First-principles data

Task: estimate the r²SCAN result for Ba2InAlO5 [Imma].
Answer: V/N 15 Å³/atom
Measurements on Ba2InAlO5 (P63/mmc) find a volume of 15.78 Å³/atom (diffraction).

Q: What does r2SCAN+D3(BJ)-ATM give for BaMgOS [P6₃mc] (lattice fixed to that of BaCdOS)?
A: The lowest ω_opt(Γ) (< 0 if imaginary) is 47.25 1/cm, the mean electronic dielectric constant ε∞ is 3.736, the n_avg (long-wavelength limit, mean over directions) is 1.933 and the extraordinary minus ordinary refractive index is -0.084.

Q: What does HSE give for LiHfRhPb [F-43m]?
A: The computed direct gap Eg,dir is 2.066 eV.

Q: What does GGA-PBEsol give for Nb₄Rh₄Sn₃Sb [P-43m] (biaxially strained by +0.5% in the (111) plane)?
A: The lowest ω_opt(Γ) (< 0 if imaginary) is 76.00 1/cm.

Q: What does r2SCAN+D3(BJ) give for LiLa₂AuO₂Te₂ [P-4m2] (biaxially strained by +0.75% in the (001) plane) (remark: without LO-TO splitting)?
A: The ω_max(Γ) is 408 1/cm.

Task: estimate the r²SCAN result for ordered LaHg₀.₇₅Zn₀.₂₅ [P4/mmm] (pressure: 8 GPa).
Answer: lattice parameter along the a axis 3.711 Å, c lattice constant 14.84 Å, density ρ 9.934 g/cc and mean nearest-neighbour (NN) spacing 3.191 Å

Task: estimate the GGA-PBEsol result for Ca₂Sb₂O₇ [C2/m].
Answer: direction-averaged hole mass mh (harmonic mean) 2.275 m_0, isotropic shear modulus μ (Hill approximation) 28.87 GPa, Young's modulus (Voigt–Reuss–Hill average) 77.84 GPa, Poisson's ratio (Voigt–Reuss–Hill average) 0.348 and longitudinal sound velocity vl (polycrystalline) 5.507 km/s

Q: What does r²SCAN give for IrO₂ [P4₂/mnm] (uniaxial strain ∥ [001]: +3%)?
A: The average transverse strain is -0.922 %.

Q: What does MACE-MPA-0 (machine-learned potential) give for In₂NBi [P4/nmm] (remark: without LO-TO splitting)?
A: The ω_max(Γ) is 348 1/cm.

Task: estimate the PET-OMat-S (machine-learned potential) result for Ti2Ta2Ru [I4/mmm].
Answer: V/N 17 Å³/atom

Q: What does r²SCAN give for Sr₂Ir₂GaSi [P4mm]?
A: The ρλ product along [001] is 21.17 10⁻¹⁶ Ω m².

Q: What does r²SCAN give for ordered Si₀.₅Sn₀.₅ [Pnnm]?
A: The computed energy gap is 0.4 eV.

Task: estimate the rVV10 result for SiBiSe₃ [P-31m].
Answer: enthalpy of formation -0.4 eV/atom

Q: What does HSE give for Cd4S3Te [Pm]?
A: The average distance d_avg from S to the 4 nearest atoms is 2.573 Å.

Q: What does MS2 give for SrCaNI [P-3m1] (remark: doubtful: it includes the strain energy of another functional's geometry)?
A: The enthalpy of formation is -1.2 eV/atom.

Q: What does DD-RSH-CAM give for SrPb₅Te₆ [C2/m] (biaxially strained by +1.5% in the (010) plane)?
A: The computed energy gap is 1.4 eV.